First-principles data

AlN was studied in rSCAN, where its bulk modulus equals 214 GPa. Experimentally, it has a bulk modulus of 202 GPa (wurtzite).
Within HSE03, In<sub>3</sub>PAs<sub>2</sub> (P3m1) is found to have a calculated band gap of 0.5 eV. Measurements on In3PAs2 (alloy, F-43m) find a band gap of 0.7 eV (0 K, transmission edge and photoluminescence).